{"formula": "YBO₃", "sg": "P-1, #2", "experiment": "YBO3 (monoclinic pseudo-vaterite, C2/c): bulk modulus = 164 GPa (high-pressure powder XRD)", "xc": "DFT-r2SCAN", "G-modulus [GPa]": 60.0, "elastic modulus [GPa]": 153, "ν": 0.28, "calculated density [g/cm3]": 4.41, "K [GPa]": 90.6, "A^U": 2.5}
{"formula": "La₃Cu₄Zn₄", "sg": "Immm, #71", "xc": "DFT-r2SCAN", "G-modulus [GPa]": 12.3, "elastic modulus [GPa]": 34.8, "ν": 0.42, "calculated density [g/cm3]": 6.97, "K [GPa]": 70.1, "A^U": 2.9}
{"formula": "La2RuPt3Ge4", "sg": "P-4m2", "xc": "DFT-r2SCAN", "G-modulus [GPa]": 61.7, "elastic modulus [GPa]": 162, "ν": 0.31, "calculated density [g/cm3]": 10.9, "K [GPa]": 143, "A^U": 0.13}
{"formula": "Ge₃O₄", "sg": "P4₂/mbc, #135", "xc": "DFT-r2SCAN", "G-modulus [GPa]": 31.5, "elastic modulus [GPa]": 84.3, "ν": 0.34, "calculated density [g/cm3]": 5.13, "K [GPa]": 85.9, "A^U": 7.9}
{"formula": "K₃PtH₅", "sg": "P4/mbm, #127", "xc": "DFT-r2SCAN", "G-modulus [GPa]": 10.7, "elastic modulus [GPa]": 27.2, "ν": 0.27, "calculated density [g/cm3]": 3.41, "K [GPa]": 19.5, "A^U": 0.29}
{"formula": "Sc2ZnB2", "sg": "Cmmm", "xc": "DFT-r2SCAN", "G-modulus [GPa]": 94.2, "elastic modulus [GPa]": 224, "ν": 0.19, "calculated density [g/cm3]": 4.38, "K [GPa]": 115, "A^U": 1.4}
{"formula": "La₂Rh₃IrSb₄", "sg": "P-4m2, #115", "xc": "DFT-r2SCAN", "G-modulus [GPa]": 38.2, "elastic modulus [GPa]": 104, "ν": 0.36, "calculated density [g/cm3]": 9.65, "K [GPa]": 124, "A^U": 0.28}
{"formula": "Tl₃OCl", "sg": "P6₃/mmc, #194", "xc": "r2SCAN+rVV10", "G-modulus [GPa]": 8.0, "elastic modulus [GPa]": 22.0, "ν": 0.38, "calculated density [g/cm3]": 8.68, "K [GPa]": 30.7, "A^U": 2.1}
{"formula": "CaPdAl₃", "sg": "Pnma, #62", "xc": "DFT-r2SCAN", "G-modulus [GPa]": 42.8, "elastic modulus [GPa]": 109, "ν": 0.27, "calculated density [g/cm3]": 3.91, "K [GPa]": 79.4, "A^U": 0.32}
{"formula": "RuCu₃Zn₄", "sg": "P4/mmm, #123", "xc": "DFT-r2SCAN", "G-modulus [GPa]": 47.3, "elastic modulus [GPa]": 128, "ν": 0.36, "calculated density [g/cm3]": 9.05, "K [GPa]": 150, "A^U": 6.9}
{"formula": "La₂MnScS₆", "sg": "P2₁/c, #14", "xc": "DFT-r2SCAN", "G-modulus [GPa]": 34.8, "elastic modulus [GPa]": 90.5, "ν": 0.30, "calculated density [g/cm3]": 4.31, "K [GPa]": 74.9, "A^U": 0.34}
{"formula": "Cs2Na2B10O17", "sg": "C2/c", "xc": "DFT-r2SCAN", "G-modulus [GPa]": 24.9, "elastic modulus [GPa]": 61.0, "ν": 0.22, "calculated density [g/cm3]": 3.01, "K [GPa]": 30.4, "A^U": 4.3}
{"formula": "SrFeGe", "sg": "P4/nmm, #129", "xc": "DFT-r2SCAN", "G-modulus [GPa]": 33.0, "elastic modulus [GPa]": 80.7, "ν": 0.22, "calculated density [g/cm3]": 5.26, "K [GPa]": 46.9, "A^U": 0.99}
{"formula": "CaPtInSn", "sg": "Amm2, #38", "xc": "DFT-r2SCAN", "G-modulus [GPa]": 38.8, "elastic modulus [GPa]": 99.5, "ν": 0.28, "calculated density [g/cm3]": 8.59, "K [GPa]": 75.6, "A^U": 0.84}
{"formula": "Sr₂ErCu₂GaO₇", "sg": "Ima2, #46", "xc": "DFT-r2SCAN", "G-modulus [GPa]": 63.9, "elastic modulus [GPa]": 163, "ν": 0.27, "calculated density [g/cm3]": 6.49, "K [GPa]": 118, "A^U": 0.29}
{"formula": "C₁₁H₁₀N₂", "sg": "P-1, #2", "xc": "r2SCAN+rVV10", "G-modulus [GPa]": 5.2, "elastic modulus [GPa]": 13.6, "ν": 0.31, "calculated density [g/cm3]": 1.33, "K [GPa]": 10.9, "A^U": 6.3}
{"formula": "C12H11IN2S", "sg": "Cc", "xc": "r2SCAN+rVV10", "G-modulus [GPa]": 4.4, "elastic modulus [GPa]": 11.7, "ν": 0.33, "calculated density [g/cm3]": 1.88, "K [GPa]": 11.3, "A^U": 5.1}
{"formula": "Ba2MgAu4Si3", "sg": "P-4m2", "xc": "DFT-r2SCAN", "G-modulus [GPa]": 34.1, "elastic modulus [GPa]": 89.3, "ν": 0.31, "calculated density [g/cm3]": 8.88, "K [GPa]": 78.0, "A^U": 0.37}
{"formula": "NiTiO₃", "sg": "P1, #1", "experiment": "NiTiO3 (R-3): density = 5.08 g/cm³", "xc": "r2SCAN+U", "G-modulus [GPa]": 89.6, "elastic modulus [GPa]": 234, "ν": 0.30, "calculated density [g/cm3]": 5.06, "K [GPa]": 198, "A^U": 0.06}
{"formula": "La9Al3N2", "sg": "P-3m1", "xc": "DFT-r2SCAN", "G-modulus [GPa]": 31.6, "elastic modulus [GPa]": 77.8, "ν": 0.23, "calculated density [g/cm3]": 5.77, "K [GPa]": 48.5, "A^U": 0.01}
{"formula": "C2H3KS3", "sg": "P21/c", "xc": "r2SCAN+rVV10", "G-modulus [GPa]": 6.3, "elastic modulus [GPa]": 16.0, "ν": 0.28, "calculated density [g/cm3]": 1.72, "K [GPa]": 12.0, "A^U": 0.52}
{"formula": "CsAuSe3", "sg": "C2/c", "xc": "r2SCAN+rVV10", "G-modulus [GPa]": 7.9, "elastic modulus [GPa]": 20.7, "ν": 0.32, "calculated density [g/cm3]": 6.07, "K [GPa]": 18.3, "A^U": 4.5}
{"formula": "Zr₂NiIr", "sg": "Pmn2₁, #31", "xc": "DFT-r2SCAN", "G-modulus [GPa]": 38.0, "elastic modulus [GPa]": 106, "ν": 0.39, "calculated density [g/cm3]": 10.2, "K [GPa]": 158, "A^U": 1.2}
{"formula": "LaYRhPt", "sg": "Amm2, #38", "xc": "DFT-r2SCAN", "G-modulus [GPa]": 27.1, "elastic modulus [GPa]": 74.1, "ν": 0.37, "calculated density [g/cm3]": 9.50, "K [GPa]": 93.5, "A^U": 1.8}